Calculated properties

[r2SCAN meta-GGA] La2NiMnO6 in Fm-3m, No. 225: calculated bandgap energy = 1.41 eV; vs expt.: La2NiMnO6 (monoclinic B-site ordered double perovskite, P21/c): band gap 1.42 eV (ceramic, UV-visible absorption)
[DD-RSH-CAM with spin-orbit coupling] MgZnO2 in P3m1, No. 156: calculated bandgap energy = 5.43 eV; vs expt.: Mg0.5Zn0.5O (alloy): band gap 4.5 eV (film)
[r2SCAN meta-GGA] In2GaP3 in Imm2, No. 44: calculated bandgap energy = 1.27 eV
[r2SCAN meta-GGA] SrLaCuMnO6 in Cm, No. 8: calculated bandgap energy = 0.69 eV